Simulation summary

With MACE-MPA-0 (machine-learned potential), we obtain for KYO2 (P63/mmc) a volume per atom of 17 Å³ per atom.
Calculations on Cu₄Zn₂Si₂SeS₇ (Pm) with r2SCAN yield a volume per atom of 18 Å³ per atom.
Calculations on Ti₅Te (C2/m) with HSE06 yield a volume per atom of 18 Å³ per atom.
Experimentally, GaS (P63/mmc) has a volume of 21.57 Å³/atom (diffraction). Calculations on GaS (R3̄m) with rev-vdW-DF2 yield a volume per atom of 22 Å³ per atom.
With HSE03, we obtain for HfTiMnAu (P4mm) a volume per atom of 16 Å³ per atom.
As measured, unstrained Mg2GeO4 (Fd-3m) has a volume of 10.01 Å³/atom (diffraction). Calculations on Mg2GeO4 (Fd-3m) (-3% uniaxial strain along [001]) with HSE06 yield a volume per atom of 10 Å³ per atom.
When Y2C (R-3m) is measured, the volume is 22.71 Å³/atom (diffraction). Calculations on Y₂C electride with PET-OMAD-S (machine-learned potential) yield a volume per atom of 22 Å³ per atom.
Calculations on Ga₅N₂As₃ (I4̄m2) with r2SCAN yield a volume per atom of 17 Å³ per atom.
With MACE-MPA-0 (machine-learned potential), we obtain for LaNiCuSi₂ (I4̄m2) a volume per atom of 17 Å³ per atom.
As measured, CuS (P63/mmc) has a volume of 17.01 Å³/atom (diffraction). With HSE06, we obtain for CuS (P4₂/mmc) a volume per atom of 18 Å³ per atom.
Calculations on Ti₂V₂N₃ (C2/m) with PBEsol yield a volume per atom of 10 Å³ per atom.
Calculations on half-Heusler TiPtGe with mBEEF yield a volume per atom of 17 Å³ per atom.
With r2SCAN, we obtain for Rb₄HICl₂ (Cmmm) a volume per atom of 37 Å³ per atom.
Calculations on KLiS (P6̄m2) with PET-MAD-S 1.6+D3(BJ) (machine-learned potential) yield a volume per atom of 22 Å³ per atom.
Calculations on Sn₂Pb₂SSe₂Te (Pmm2) with PET-MAD-S 1.6 (machine-learned potential) yield a volume per atom of 30 Å³ per atom.
Calculations on In5PAs3Sb (Imm2) with PET-MAD-S 1.6+D3(BJ) (machine-learned potential) yield a volume per atom of 29 Å³ per atom.
Calculations on Ga₄In₂N₄SbP (Cm) with HSE06 yield a volume per atom of 16 Å³ per atom.
Experiment gives Hg3Te2Cl2 (I213) a volume of 29.01 Å³/atom (diffraction). Calculations on Hg₃Te₂Cl₂ (I2₁3) with r2SCAN yield a volume per atom of 30 Å³ per atom.
With LDA, we obtain for CrSe₂ (P3̄m1) a volume per atom of 18 Å³ per atom.
Calculations on InAlPAs (P3m1) (at 2 GPa) with r2SCAN yield a volume per atom of 24 Å³ per atom.
In the lab, Ba3SnO (Pm-3m) shows a volume of 32.34 Å³/atom (diffraction). Calculations on antiperovskite Ba3SnO (Pm-3m) with r2SCAN+rVV10 yield a volume per atom of 32 Å³ per atom.
Calculations on AuS₂Cl (C222₁) with HSE06+D3 yield a volume per atom of 25 Å³ per atom.
Calculations on Al₃AsSb₂ (P3m1) (under an applied pressure of 2 GPa) with PBEsol yield a volume per atom of 26 Å³ per atom.
With r2SCAN+SOC, we obtain for Hf₄RhZn (P4/mmm) a volume per atom of 19 Å³ per atom.